Simulation summary

Formula  Space group  Case  observed  Method  Volume [Å³ per atom]
KUF6  R-3  -  -  LDA+U  14.4
CoAuSn  #139  -  -  PET-MAD-S 1.6 (machine-learned potential)  17.1
Ru4FeGa5  #123  -  -  r²SCAN  13.4
Co3Ga2B2  Cmmm  -  -  HISS  9.4
Nb8Re  #139  -  -  PET-OMat-S (machine-learned potential)  17.9
C2N2O6S2  #15  at p = 6 GPa  -  r2SCAN+D3(BJ)-ATM  10.6
Sc2InAuSe4  P2/m  -  -  r²SCAN  23.9
Hf4GaGeC2  P-6m2  -  -  HSE  16.1
ordered HgS0.4Te0.6  #119  -  -  PET-OMat-S (machine-learned potential)  32.7
BeCd3TeS3  #38  -  -  BEEF-vdW  25.5
HfZrNi2Si4  #99  at p = 2 GPa  -  MACE-MPA-0 (machine-learned potential)  14.8
K2NaGeOF5  #107  under biaxial strain of +2.25% in the (110) plane  -  HSE  14.8
Rb2PuO2Cl4  #12  -  volume 26.12 Å³/atom (100 K, diffraction)  r²SCAN  27.0
PbSnS2  Amm2  -  -  rVV10  25.8
Mg2HgZn2Te5  #160  -  -  r²SCAN  32.0
GaAlPSb  #10  -  -  PET-OMAD-S (machine-learned potential)  24.7